Simulation summary

- Fr2WF6 in Fm-3m, Sb substitutional on W (SbW), 1 in 4: GGA-PBEsol mean density of states in a window of roughly ±0.4 eV centred on EF 0.701 states/eV per atom
- Hf9In2Ga25 in C2/m, close pair: GGA-PBEsol mean density of states in a window of roughly ±0.4 eV centred on EF 0.277 states/eV per atom, binding energy Eb of the defect pair (negative for attraction) -0.006 eV
- Sc4P3Te in P63/mmc: LDA mean density of states in a window of roughly ±0.4 eV centred on EF 0.271 states/eV per atom
- Hf5Ge3 in P63/mcm, Sb substitutional on Ge (SbGe), 1 in 12: HSE mean density of states in a window of roughly ±0.4 eV centred on EF 0.390 states/eV per atom
- Y4CoGa3 in Pmm2: HSE mean density of states in a window of roughly ±0.4 eV centred on EF 0.703 states/eV per atom
- IrPt2Ni3Al6 in P4mm, neutral Ni vacancy (next to 8 Al), 48-atom cell: GGA-PBEsol mean density of states in a window of roughly ±0.4 eV centred on EF 0.373 states/eV per atom
- CuSbSe in P213, As substitutional on Sb (AsSb), 1 in 8: r²SCAN mean density of states in a window of roughly ±0.4 eV centred on EF 0.461 states/eV per atom
- TaV2Si6 in C222, Hf substitutional on Ta (Hf_Ta), 1 in 4: HSE mean density of states in a window of roughly ±0.4 eV centred on EF 0.271 states/eV per atom
- Zr3W3Al2C4 in P-3m1, neutral C-on-Al antisite defect (CAl), 48-atom cell: HSE mean density of states in a window of roughly ±0.4 eV centred on EF 0.309 states/eV per atom
- tetrataenite (NiFe): GGA-PBEsol mean density of states in a window of roughly ±0.4 eV centred on EF 0.815 states/eV per atom, spin polarization near the Fermi level -24.07 %, maximum site-projected spin moment 2.598 Bohr magnetons; vs experimental value: NiFe (alloy, Fm-3m): ordered moment 2.6 μB (for Fe, neutron diffuse scattering)
- AlB2-type YSi2, Sn substitutional on Y (SnY), 1 in 8: GGA-PBEsol mean density of states in a window of roughly ±0.4 eV centred on EF 0.489 states/eV per atom
- HfTi4Mo3Si8 in Pmm2: LDA mean density of states in a window of roughly ±0.4 eV centred on EF 0.574 states/eV per atom
- Ti2Sn in P63/mmc, Bi substitutional on Ti (BiTi) (11-fold site), 1 in 24: r2SCAN+SOC mean density of states in a window of roughly ±0.4 eV centred on EF 0.840 states/eV per atom
- Sc4Pd2NiZn in R-3m: r²SCAN mean density of states in a window of roughly ±0.4 eV centred on EF 0.666 states/eV per atom
- Sr2Cu3O5 in Cmmm, Br substitutional on O (BrO) (site 1 of 3), 20% Br: MS-PBEl mean density of states in a window of roughly ±0.4 eV centred on EF 0.162 states/eV per atom
- MnAl3 in I4/mmm: HSE mean density of states in a window of roughly ±0.4 eV centred on EF 0.348 states/eV per atom, spin polarization near the Fermi level 2.42 %, maximum site-projected spin moment 3.475 Bohr magnetons
- Au2Ag2In in R3m, neutral Au monovacancy (VAu) (next to 9 Au and 3 In), 35-atom cell: AM05 mean density of states in a window of roughly ±0.4 eV centred on EF 0.325 states/eV per atom
- BaCaCu2Si2 in P-3m1: MS-B86bl (remark: doubtful) mean density of states in a window of roughly ±0.4 eV centred on EF 0.532 states/eV per atom
- Ti8CN4 in P-4m2: r2SCAN+rVV10 mean density of states in a window of roughly ±0.4 eV centred on EF 0.512 states/eV per atom
- ZrNb5C5 in P-1: HSE mean density of states in a window of roughly ±0.4 eV centred on EF 0.294 states/eV per atom
- CaRuO3 in P6322, In substitutional on Ca (InCa), 1 in 6: GGA-PBEsol mean density of states in a window of roughly ±0.4 eV centred on EF 0.553 states/eV per atom
- VNbMo2O10 in P4mm, neutral interstitial H atom (H_i), 28-atom cell: r²SCAN mean density of states in a window of roughly ±0.4 eV centred on EF 0.158 states/eV per atom, spin polarization near the Fermi level -11.27 %, total magnetization of the cell 1.196 Bohr magnetons, maximum site-projected spin moment 0.684 Bohr magnetons
- Pd5Cu2Sb in C2/m, neutral Pd vacancy (next to 8 Pd and 4 Sb), 32-atom cell: r²SCAN mean density of states in a window of roughly ±0.4 eV centred on EF 0.381 states/eV per atom
- TiNbZn2 in P4/mmm, neutral Nb monovacancy (VNb), 32-atom cell: r²SCAN mean density of states in a window of roughly ±0.4 eV centred on EF 0.705 states/eV per atom